DFT results

1. orthorhombic AuCaMg in Pnma, (100) slab, terminated by Ca over Mg: r2SCAN meta-GGA E_vac − EF 2.8 eV
2. cubic Al4As3Sb in P-43m, vacancy on the Sb sublattice: r2SCAN+rVV10 with HSE06 band edges (remark: further charges may be stable) ZPL for capture of a valence-band hole (initial charge state -1) 0.93 eV, lattice relaxation energy for hole capture by the -1 charge state 0.40 eV, average phonon energy ⟨ħω⟩ for hole trapping at a defect of charge -1 26 meV, lower-bound Huang-Rhys factor for capture of a hole by the defect with charge -1 15.4, classical barrier for nonradiative hole capture in charge state -1 0.18 eV, emission peak energy for radiative hole capture in charge state -1 0.54 eV
3. D019 Fe3Sn in P6_3/mmc, (10-10) slab, terminated by Sn over Fe: r2SCAN meta-GGA shift of the outer Sn atoms toward the vacuum, relative to the slab midplane 0.11 Å
4. cesium tin(IV) iodide double perovskite, (331) slab, terminated by CsI3 over Sn, from the bulk band edges: HSE06 hybrid DFT ionization energy 6.1 eV; vs experiment: Cs2SnI6 (Fm-3m): ionisation energy 5.94 eV (powder, 300 K, UPS)
5. monoclinic O2Sb2Se3Sr2 in C2/m, N-for-O substitution, in the growth that favours it most: r2SCAN with HSE06 band edges (remark: By its imaginary polar vibration the perfect crystal would distort at 0 K, and these numbers are for the undistorted form) defect formation energy E^f for a mid-gap Fermi level 2.43 eV
6. monoclinic hafnium oxide in P2_1/c, complex formed by a C-for-O substitution and a F-for-O substitution: r2SCAN meta-GGA E_rel (lowest found at r = 3.56 Å, q = -1, zero at the nearest pair) 0.29 eV, E_rel (lowest found at r = 4.03 Å, q = -1, zero at the nearest pair) 0.17 eV, E_rel (lowest found at r = 4.17 Å, q = -1, zero at the nearest pair) 0.23 eV, E_rel (lowest found at r = 4.26 Å, q = -1, zero at the nearest pair) 0.05 eV, E_rel (lowest found at r = 4.61 Å, q = -1, zero at the nearest pair) 0.36 eV, E_rel (lowest found at r = 4.72 Å, q = -1, zero at the nearest pair) 0.38 eV
7. Hf0.75V0.25N in Fm-3m, random solid solution: r2SCAN meta-GGA average Hf–N nearest-neighbor distance 2.24 Å, average V–N nearest-neighbor distance 2.23 Å
8. rhombohedral CaO12S3Zr in R3c, small electron polaron: r2SCAN meta-GGA energy gain of the trapped state over the delocalized state 1.07 eV, energy level below the conduction band minimum 2.26 eV, lattice deformation energy 1.19 eV
9. orthorhombic Cs2TeO4 (cesium tellurate) in Pnma, (101) slab, terminated by 2 O over Cs: r2SCAN meta-GGA occupied surface-state level above the bulk VBM 0.51 eV, tensile surface stress τ averaged over in-plane directions 0.0 N/m
10. face-centered cubic gold: r2SCAN meta-GGA density of states at the Fermi energy including spin-orbit interaction 0.28 per eV per atom
11. tetragonal Al4La in I4/mmm, (112) slab, terminated by Al over LaAl2: r2SCAN meta-GGA tensile surface stress τ averaged over in-plane directions 2.3 N/m
12. Be2Si2AsP3 in C2, Li on Be's site: r2SCAN with HSE06 band edges (0/-) acceptor level above the valence band 0.06 eV, (0/-) acceptor level below the conduction band 1.62 eV
13. trigonal CS2V2 in P-3m1: r2SCAN+rVV10 energy per unit area required to peel a layer from the bulk 25.9 meV/Å², exfoliation energy E_exf 42 meV/atom, single-layer electronic density of states at the Fermi energy 0.30 per eV per atom, Φ_monolayer 5.70 eV, overall nucleus-to-nucleus thickness of the 2D sheet 5.30 Å
14. cubic diamond (carbon), O-vacancy complex: HSE06 hybrid DFT complex binding energy (p-type limit, EF = Ev, energy cost of separating the pair) 3.89 eV, complex binding energy (EF = Ev + Eg/2, energy cost of separating the pair) 4.86 eV, complex binding energy (n-type limit, EF = Ec, energy cost of separating the pair) 3.16 eV, complex binding energy (neutral defects, energy cost of separating the pair) 5.27 eV
15. SrSnO3 in Cmcm, O vacancy, site 4c at 0 0.93 0.25: HSE06 hybrid DFT (2+/+) double donor level above the valence band 2.89 eV, (2+/+) double donor level below the conduction band 1.24 eV, (+/0) donor level above the valence band 2.92 eV, (+/0) donor level below the conduction band 1.21 eV
16. monoclinic BaO5Sr4 in C2/m, (101) slab, terminated by BaO5Sr4 over BaO5Sr4: r2SCAN meta-GGA surface energy per unit area 0.6 J m⁻²
17. Fe5B2 in Cmmm, (010) surface, ending in Fe over Fe and Fe: r2SCAN meta-GGA E_vac − EF 3.7 eV
18. tetragonal CdSe2Zn in I-42d, (102) slab, terminated by Se over Cd2Zn2Se2: r2SCAN+rVV10 tensile surface stress τ averaged over in-plane directions 0.3 N/m
19. TiVO4 in P21/c, (10-1) surface, ending in 2 O over TiV, from the bulk band edges: HSE06 hybrid DFT ionization energy 8.2 eV
20. rhombohedral Fe6Si in R-3m, (10-17) slab, terminated by Fe6Si over Fe6Si: r2SCAN meta-GGA shift of the outer Fe atoms toward the vacuum, relative to the slab midplane 0.00 Å, shift of the outer Si atoms toward the vacuum, relative to the slab midplane -0.04 Å
21. tetragonal O2Sc2Te in I4/mmm, (103) slab, terminated by O over Sc2Te: r2SCAN meta-GGA tensile surface stress τ averaged over in-plane directions 1.5 N/m
22. Ba3Sc(CO3)F7 in Cmcm, O vacancy, site 8g at 0.1 0.59 0.25: DD-RSH-CAM (remark: further charges may be stable) (2+/+) double donor level above the valence band 4.63 eV, (2+/+) double donor level below the conduction band 5.82 eV, (+/0) donor level above the valence band 5.20 eV, (+/0) donor level below the conduction band 5.25 eV, (0/-) acceptor level above the valence band 8.73 eV, (0/-) acceptor level below the conduction band 1.71 eV
23. PrP3O9 in C2221, (110) surface, ending in PrO over 2 O: r2SCAN meta-GGA surface energy per unit area 0.6 J m⁻²
24. Mg2CdO3 in P-3m1, Li on Cd's site: r2SCAN with HSE06 band edges unpaired electron number in the q = +1 state 0.00, unpaired electron number in the q = 0 state 1, unpaired electron number in the q = -1 state 0.00